thermal ALD of IrAl on Al/Ir-terminated IrAl(110) from Ir(Me-amd)(CO)2, then Al(N(CH3)2)3, then H2, doses: 10 Pa for 2 s then 100 Pa for 10 s then 100 Pa for 10 s, with 5 s purges, Me-amd: N,N'-dimethylacetamidinate; a mean-field microkinetic model on RPBE//rev-vdW-DF2 (worse than guessing on published processes) (remark: this model missed its lab check; growth from the precursor alone may be false; the precursor already loosens a ligand as it lands; the model has no sink for the precursor's carbon, so any that stays limits growth; no growth of IrAl, with solid C favoured; that may be false, as this functional puts deposition too far uphill; not yet steady); net per-cycle Al growth at 100 °C 0.00 atoms/nm²; net per-cycle Ir growth at 100 °C 0.024 atoms/nm²
non-crystalline Si3N4 with 4.3 surface NH2 and 4.3 surface NH per square nanometer, Mo(CO)6 adsorbed on a full inhibitor layer of butanal (bound by butanal → C4H8O*; 0.9 per nm²), lateral cell area: 1.16 nm²; transition-state theory on r²SCAN+rVV10 (remark: not checked against measurements; one patch of a glass that a learned potential made; the slab has a lower form; with estimated vibrations); Arrhenius E_a for molecular desorption at 250 °C 0.48 eV; log10 of the prefactor of molecular desorption in s⁻¹ at 250 °C 16.4; base-10 logarithm of the rate constant for desorption of the intact molecule in s⁻¹ at 150 °C 10.7; base-10 logarithm of the rate constant for desorption of the intact molecule in s⁻¹ at 250 °C 11.8; base-10 logarithm of the rate constant for desorption of the intact molecule in s⁻¹ at 350 °C 12.5
overlayer of CH3 on Si-terminated MnP-type RhSi(011) (axes b < a < c), simulation cell of 1.58 nm² in the surface plane; rev-vdW-DF2; eΦ at an adsorbate coverage of 8.8 per nm² 4.28 eV; adsorbate Bader charge, averaged over the adlayer, at 8.8 adsorbates/nm² -0.45 e; eΦ at an adsorbate coverage of 10.1 per nm² 4.14 eV; adsorbate Bader charge, averaged over the adlayer, at 10.1 adsorbates/nm² -0.43 e
R-type MoSi2N4 bilayer with AbBcBbA BcCaCcB stacking, stacking order: bottom → top, anions: uppercase, doping: symmetric dual gate, carrier temperature: 300 K, geometry: fixed; rev-vdW-DF2 (remark: not checked against measurements); fraction of the 2DHG in layer 1 from the bottom at sheet density p_s = 3×10¹³ cm⁻² 0.60; fraction of the 2DHG in layer 2 from the bottom at sheet density p_s = 3×10¹³ cm⁻² 0.40; fraction of the 2DHG in layer 1 from the bottom at sheet density p_s = 1×10¹³ cm⁻² 0.73; fraction of the 2DHG in layer 2 from the bottom at sheet density p_s = 1×10¹³ cm⁻² 0.27; fraction of the 2DHG in layer 1 from the bottom at sheet density p_s = 0.3×10¹³ cm⁻² 0.87; fraction of the 2DHG in layer 2 from the bottom at sheet density p_s = 0.3×10¹³ cm⁻² 0.13
hydroxylated m-HfO2(-111) with terminal and bridging OH coverages of 2.3 and 2.3 nm⁻², N atom (bonded to 2 C and Zr, and to Hf of the surface; one of 2 alike) of intact adsorbed Zr(NMe2)4, adsorbed at a surface density of 0.76 × 10¹⁴ per cm²; HSE06 ΔSCF on r²SCAN+rVV10 geometries (remark: not checked against measurements; at best metastable, as a reacted form is lower); ΔBE(N 1s) relative to N bound to 2 C and Zr in Zr(NMe2)4(g) -0.04 eV
vacant O site in amorphous In–Ga oxide (In:Ga = 1:1), mean for oxygen sites bound to 4 In; r2SCAN (remark: a learned potential made the glass; not checked against measurements); ΔE_site relative to the average oxygen site (charge +2) -0.09 eV
low-density amorphous InGaZnO4 (5.24 g/cm³), O atom (bonded to 3 In and 1 Zn at 2.03 to 2.26 Å), no defects, quench #5; r2SCAN (remark: such values missed their lab check; a learned potential made the glass); ¹⁷O quadrupole coupling C_Q (eQV_zz/h) -2.59 MHz; quadrupolar asymmetry parameter η_Q 0.80
ZrRuSi [P-62m, hexagonal]; r2SCAN; length of lattice vector a 6.680 Å; lattice constant c 3.695 Å; vs lab value: a = 6.684, c = 3.672 Å
reaction 2 RuCp2(g) + 3 SiH2I2(g) → Ru2Si3(s) + 10 C2H2(g) + 3 H2(g) + 3 I2(g); ωB97M(2) with measured sublimation enthalpies and rev-vdW-DF2's formation energy of the solid (remark: the same calculation in ωB97M-V missed its lab check); ΔH_rxn(298 K) 21.33 eV
dissociation of adsorbed Mo(cyclo[CCHCHCHCHCH])(C6H6) into Mo(C6H6)* and cyclo[CCHCHCHCHCH]* on Mo(110); optB88-vdW//rev-vdW-DF2 (remark: the same calculation in rev-vdW-DF2 missed its lab check; the barrier may be too low, as DFT didn't follow the whole path; the barrier may be far too high, as the path may not begin at the reactant's lowest pose); activation barrier relative to the adsorbed reactant 0.84 eV
O_Ni in FM Ni(100) (site depth 3.4 Å), O moves off-site on relaxation; RPBE on rescaled rev-vdW-DF2 geometries (remark: the same calculation in rev-vdW-DF2 missed its lab check on pure metals); ΔE_subst with H2O(g) → O + H2(g) as the O source and ferromagnetic Ni(s) as the Ni sink 3.31 eV; ΔE_seg (this site minus the equivalent site at 5.2 Å depth) 0.01 eV
NiSi [Pnma], Ni-Si divacancy; PBEsol (remark: the same calculation in r2SCAN missed its lab check on diffusion in compounds; a lower path may exist); c-axis migration barrier 0.95 eV; defect formation energy plus migration barrier along the c axis, stoichiometric crystal at 300 °C 3.53 eV
reaction NH3* → NH2* + H* on Ru(0001) precovered with 0.6 cymene per nm², 1.59 nm² cell, cymene: p-cymene; harmonic transition-state theory on RPBE//rev-vdW-DF2 (remark: any barrier to entering the layer is left out); log10 of the reactive sticking coefficient at 300 °C, neglecting site blocking by the layer -8.7
the gas-phase dissociative ionization e⁻ + ReOF5 → ReOF4 + F⁺ + 2 e⁻; r²SCAN-D4//ωB97X-D3(BJ) (remark: not checked against measurements); 0 K thermochemical threshold energy 20.75 eV
HfCl4 on the hydroxylated (111) surface of cubic bixbyite In2O3, 3.4 bridging OH nm⁻², coverage 0.56 per nm², reacted: split into HfCl3 (on In and O) and Cl (on In), 1 Hf-Cl bond opened; RPBE-D3//r²SCAN+rVV10 (remark: not checked against measurements; other products may be lower); adsorption energy of the reacted state relative to the gas-phase molecule (negative if exothermic) -2.64 eV
amorphous Al2O3 sandwiched between TiN(001) electrodes, mean line of the regular Ti atoms inside the electrode in a stack; r²SCAN ΔSCF (remark: one small model of the interface; the stack has a lower, rebuilt form); Ti 2p3/2 core-level binding energy referenced to E_F and calibrated against one experimental peak 455.18 eV
saturated AlN(10-10) with one Al–NH2 bond per topmost Al and one N–H bond per topmost N, band of the C-H stretch of CH2 bonded to C and N (the 3rd highest in wavenumber of 3 such; 4 modes per cell) at the reacting site after the step N-H* + Hf(NEtMe)4 → N-Hf(NEtMe)3* + HNEtMe, lateral cell size 0.9 nm²; rev-vdW-DF2 (remark: not checked against measurements; the product may have lower forms); surface-normal component of the infrared intensity per cell 63 km/mol
single Ir atom on free-standing graphene with a divacancy, 4 rim atoms replaced by N and O in turn; r²SCAN+rVV10 (remark: not checked against measurements; the atom falls into the opening, which then holds it; leaving the opening costs more); through-sheet diffusion barrier from where the atom lands 0.00 eV
an isolated pair of neutral Na and Ni atoms, lowest electronic state found; scalar-relativistic r²SCAN; HOMO eigenvalue at an interatomic distance of 0.45 Å -4.35 eV; HOMO eigenvalue at an interatomic distance of 0.5 Å -3.98 eV; HOMO eigenvalue at an interatomic distance of 0.6 Å -3.52 eV; HOMO eigenvalue at an interatomic distance of 0.7 Å -3.18 eV; HOMO eigenvalue at an interatomic distance of 0.8 Å -2.73 eV; HOMO eigenvalue at an interatomic distance of 0.9 Å -2.48 eV
gas-phase dissociation InCl2(Me-amd) → InCl(Me-amd) + Cl, Me-amd: N,N'-dimethylacetamidinato; PBE0-D3(BJ)//ωB97X-D3(BJ) (remark: not checked against measurements); bond strength (BDE, 0 K) 3.99 eV
Te at the Σ9 (221)[1-10] symmetric tilt grain boundary in fcc Cu, one solute atom per 0.77 nm²; r2SCAN (remark: only its sign was checked against measurements); Rice-Wang embrittlement energy per solute atom, signed negative for embrittlers and positive for cohesion enhancers, solute at its lowest-energy site on either fracture surface -2.65 eV; ΔW_sep (solute at its lowest-energy fracture-surface site) -0.55 J/m^2
F interstitial in amorphous In-Ga-Zn-O (In:Ga:Zn = 1:4:1), site occupied as fluoride at defect charge -1, F lying 2.06 and 2.14 Å from two Zn cations and 2.20 Å from one In, electron chemical potential at the CBM, ½F2 reference state; r2SCAN (remark: a learned potential made the glass; not checked against measurements; one site in one model); energy required to form the defect in charge state -1 -3.27 eV
gas-phase reaction SbCl2(OSiMe3) → SbCl2 + OSiMe3; a collision-limit estimate on CCSD(T)//PBE0-D3(BJ) (remark: not checked against measurements); upper-bound log10 k(p→∞) at 200 °C, with k in s⁻¹ -22.7; upper-bound log10 k(p→∞) at 300 °C, with k in s⁻¹ -15.3; upper-bound log10 k(p→∞) at 400 °C, with k in s⁻¹ -10.1
CHCHCHCHC* fragmentation step giving CHCHCHC* + CH* on a RhAl(110) slab with an Al/Rh mixed termination; rev-vdW-DF2 (remark: this method missed its lab check); activation barrier relative to the adsorbed reactant 1.54 eV
cubic dysprosium oxide, Cu interstitial; HSE06 (remark: a lower state may be missing; the carriers may be the host's own; a charge may not be stable; a further charge may be stable; this method missed its lab check); most positive stable charge state 3 e
diamond cubic Si [Fd-3m], H on Si's site, with the pure elements as reservoirs; HSE06 (remark: not converged with the cell's size; not checked against measurements); defect formation energy of the +1 charge state for E_F at the valence band edge 3.31 eV
gaseous SbMe2, name: dimethylantimony; ωB97M-V//ωB97X-D3(BJ); proportion of Sb 5p character in the vertically ionised molecular orbital 94 %; proportion of H 1s character in the vertically ionised molecular orbital 5 %; r_rms (ionized orbital, vertical ionization) 1.7 Å
amorphous VN, spin-degenerate calculation; r2SCAN (remark: not checked against measurements; a learned potential made the glass; rough, from one cell); bulk modulus 230 GPa
anatase-phase TiO2 in which 1 Al and 1 V replace Ti atoms in a cell of 8 formula units, energetically preferred among sampled configurations, mechanically free, P2 structure, axes a ≤ b of the anatase parent cell; PBEsol on r²SCAN+rVV10 geometries (remark: not checked against measurements); mean Ti Born charge Z* parallel to a 6.45 e; bb component of the Born effective charge tensor averaged over Ti sites 6.45 e; average Born effective charge of Ti along the c axis 5.71 e; mean Al Born charge Z* parallel to a 4.25 e; bb component of the Born effective charge tensor averaged over Al sites 4.25 e; average Born effective charge of Al along the c axis 3.20 e
α-In2Se3-type monolayer of In2S3 in its polar form, the polar form is taken with its fourfold metal below and sixfold above, doped by two symmetric gates, carriers at 300 K, atoms held fixed; PBEsol (remark: not checked against measurements; rough if the carriers fill a light pocket); electron chemical potential referenced to the valence band maximum (VBM) at a hole density p_2D = 10×10¹³ cm⁻² -23 meV; electron chemical potential referenced to the valence band maximum (VBM) at a hole density p_2D = 3×10¹³ cm⁻² 20 meV; electron chemical potential referenced to the valence band maximum (VBM) at a hole density p_2D = 1×10¹³ cm⁻² 52 meV; Fermi level (CBM set to zero) when doped with 1×10¹³ electrons per square centimetre 87 meV; Fermi level (CBM set to zero) when doped with 3×10¹³ electrons per square centimetre 264 meV
rock-salt TiN [Fm-3m]; HSE06 (remark: not checked against measurements); combined area of the spin-up and spin-down Fermi surfaces 51.2 Å⁻²; ⟨v_F⟩ 9.34 ×10⁵ m/s; density of states at the Fermi level 0.333 states/(eV atom)
amorphous Ga2O3, Ga atom (neighbours O at 1.89, 1.93, 1.94 and 1.99 Å; H at 1.62 Å; nearest metal Ga at 2.78 Å; 1.62 Å from the defect) at an O vacancy holding one H (charge 0; as H on metal; the missing O was bonded to 3 Ga; nearest metals Ga at 1.8 Å, Ga at 2.0 Å, Ga at 2.2 Å, Ga at 3.2 Å and Ga at 3.3 Å); HSE06 on r²SCAN geometries (remark: not checked against measurements; a learned potential made the glass; this method's Ga and In couplings were 30 to 70% too small in two measured radicals; the isotropic part lacks core polarization; this form is never the stable one in HSE06); isotropic component of the ⁶⁹Ga hyperfine coupling tensor 441 MHz; ⁶⁹Ga principal hyperfine coupling (smallest in magnitude) 425 MHz; ⁶⁹Ga hyperfine coupling A_yy (intermediate-magnitude principal value) 425 MHz; largest-magnitude principal value of the ⁶⁹Ga hyperfine tensor 474 MHz